| Compound | Space group | experiment | Theory | Result |
|---|---|---|---|---|
| La2CuAl2 | No. 12 | - | r²SCAN | unscreened Drude plasma energy 2.75 eV; minimum unscreened plasma energy over polarizations 2.24 eV; lowest plasmon energy 12.26 eV; plasmonic figure of merit −ε′/ε″ at 633 nm 0.14; αs (opaque sample) 39 %; daylight transmission at 10 nm thickness 20 % |
| CsCrGeTe3 | No. 11 | - | r2SCAN+rVV10 | m*_DOS (electrons) 1.1 mₑ; effective density of states in the conduction band at room temperature 3e+19 per cm³; energy of the next same-spin conduction band above the lowest conduction band 0.13 eV; spin splitting between the conduction band edges 0.32 eV; valence-band hole effective mass 0.72 mₑ; mh* (DOS) 1.9 mₑ |
| Ag2PuF6 | No. 71 | - | HSE06 | computed smallest direct gap 2.66 eV |
| NiAl (nickel monoaluminide) | No. 12 | NiAl (Pm-3m): volume 11.96 Å³/atom (diffraction) | r²SCAN | volume per atom 11.9 A^3/atom |